Calculated properties

GeN₄Si₂ in Pm, +1.5% uniaxial strain along [100] by optB88-vdW → theoretical band gap E_g 3.85 eV
GeNi₂Pd₂Si₃ in Pm by PBE → DOS within ~0.2 eV of E_F 0.327 states/eV per atom
GeSi₃Zr₄ in P2/m by PBE → D_calc 5.817 g/cm^3, average distance from each atom to its closest neighbor 2.734 Å, lattice parameter a 5.006 Å, length of lattice vector b 3.965 Å, c-axis length 7.576 Å, β (conventional cell) 97.94 degrees
Co₃PtTe₄ in P2/m by r2SCAN+rVV10 → DOS within ~0.2 eV of E_F 0.649 states/eV per atom, DOS spin polarization near E_F -23.32 %, maximum local spin moment 1.573 Bohr magnetons
CdTe₂Zn in P4̄m2, +1.2% biaxial strain in the (110) plane by PBE → theoretical direct band gap 0.835 eV
Ag₂As₂Ba in I4/mmm, +4.5% uniaxial strain along [100] by PET-MAD-S 1.6 (machine-learned potential) → elastic strain energy 10.62 meV/atom, axial stress under uniaxial loading (tensile positive) 3.158 GPa
K₂NbO₆Ta in P4/mmm by GW (G₀W₀@PBE) → theoretical band gap E_g 2.69 eV; vs experimental value: KTa0.5Nb0.5O3 (alloy): band gap 3.6 eV
CoPt₂Si₆ in I4/mmm by PET-OMat-S (machine-learned potential) → C44 14.44 GPa
Ga₆NbTa in P4/mmm, +1.5% biaxial strain in the (001) plane by LDA → DOS within ~0.2 eV of E_F 0.186 states/eV per atom
Al₃As₈B₅ in Pm, at 3 GPa by PBE+D3(BJ) → DOS within ~0.4 eV of E_F 0.226 states/eV per atom
Sc2InN3 in P-3m1 by PET-OMat-S+D3(BJ) (machine-learned potential) → E_form -1.36 eV atom⁻¹
orthorhombic potassium thioantimonate, -1% biaxial strain in the (001) plane by MACE-MPA-0 (machine-learned potential) → elastic strain energy 0.596 meV/atom, avg. in-plane stress (+ = tension) -0.311 GPa
Ge₂NbZr in Immm by PBE → D_calc 7.519 g/cm^3, average distance from each atom to its closest neighbor 2.702 Å, lattice parameter a 3.804 Å, length of lattice vector b 4.946 Å, c-axis length 7.733 Å, mean bond length between the Nb site and its 4 nearest neighbours 2.692 Å
vanadium mononitride in P6₃/mmc by PBEsol → lattice parameter a 2.743 Å, c-axis length 5.104 Å, D_calc 6.485 g/cm^3, average distance from each atom to its closest neighbor 2.034 Å, min. V–1NN distance 2.034 Å, longest V–neighbour distance in the first coordination sphere 2.034 Å; vs experimental value: VN (rocksalt, Fm-3m): density 6.04 g/cm³ (X-ray density)
InN in F-43m, -4.5% biaxial strain in the (001) plane, other dimensions held by PET-OMAD-S+D3(BJ) (machine-learned potential) → minimum optical phonon frequency ω_min at the Γ point (imaginary modes negative) 532.8 cm⁻¹
MnFeAs in P-62m, +2% biaxial strain in the (0001) plane by PBEsol → volume 12.6 Å³ per atom; vs experimental value: unstrained MnFeAs (P-62m): volume 13.38 Å³/atom (diffraction)
AsCa₃Ge in Pm3̄m by MS2 → Poisson's ratio (Hill) 0.238, longitudinal sound velocity v_l (polycrystalline) 4.810 km/s, v_t (polycrystal) 2.818 km/s, Debye temperature from elastic constants 290.8 K
GeO₂Sn in Cmc2₁, at 4.5 GPa by rev-vdW-DF2 → volume 14.8 Å³ per atom
B₄GaN₅ in R3m by PBEsol → harmonic mean of the directional hole effective masses 0.898 m_0
ilmenite cadmium titanium oxide in R3̄, -1% biaxial strain in the (0001) plane by HSE06 → theoretical band gap E_g 4.65 eV; vs experimental value: CdTiO3 (R-3): band gap 4.03 eV (film, 174.85 nm, UV-Vis transmission)
PbSi3Ge4 in Pmm2 by PET-OMAD-S (machine-learned potential) → volume 23.4 Å³ per atom
MgO in Fm-3m, at 9 GPa by GW (G₀W₀@PBE) → theoretical band gap E_g 7.96 eV; vs experimental value: MgO (Fm-3m) at ambient pressure: band gap 7.8 eV
O₅TiW in Pm, on the lattice of ZrWO5 by LAK → theoretical band gap E_g 1.26 eV
orthorhombic calcium fluoride by r2SCAN → lattice parameter a 5.937 Å, length of lattice vector b 3.564 Å, c-axis length 6.996 Å, D_calc 3.503 g/cm^3, average distance from each atom to its closest neighbor 2.317 Å, minimum nearest-neighbour distance for Ca 2.291 Å; vs experimental value: a = 6.018, b = 3.614, c = 7.023 Å (single crystal, single-crystal X-ray diffraction, on the paper's own axes); CaF2 (fluorite, Fm-3m): density 3.2 g/cm³ (specific gravity)
Ta3WMo2 in Amm2, -0.75% uniaxial strain along [010] by r2SCAN → longest W–neighbour distance in the first coordination sphere 2.815 Å, average lateral strain 0.245 %
rutile (titania) by PBE → theoretical band gap E_g 1.93 eV; vs experimental value: band gap 3.02 eV (rutile, direct)
NbO₄V in Cmmm, -3.6% uniaxial strain along [100] by PBEsol → volume 10.6 Å³ per atom
ferric arsenate in Cmcm by PBEsol → net magnetic moment μ 0.82 μB/atom
GeLuNbO₈Si in I4̄m2 by MACE-MPA-0 (machine-learned potential) → C44 80.15 GPa, Poisson's ratio (Hill) 0.323, longitudinal sound velocity v_l (polycrystalline) 7.224 km/s, v_t (polycrystal) 3.696 km/s, Debye temperature from elastic constants 544.5 K
Si2GeO6 in C222, at 10 GPa by HSE06@PBE → theoretical direct band gap 6.780 eV
AlGa₂N₃ in I4̄m2 by PBEsol → electron band mass 0.21 m_0
MnPtSn in P4₂/mmc by MACE-MPA-0 (machine-learned potential) → E_form -0.29 eV atom⁻¹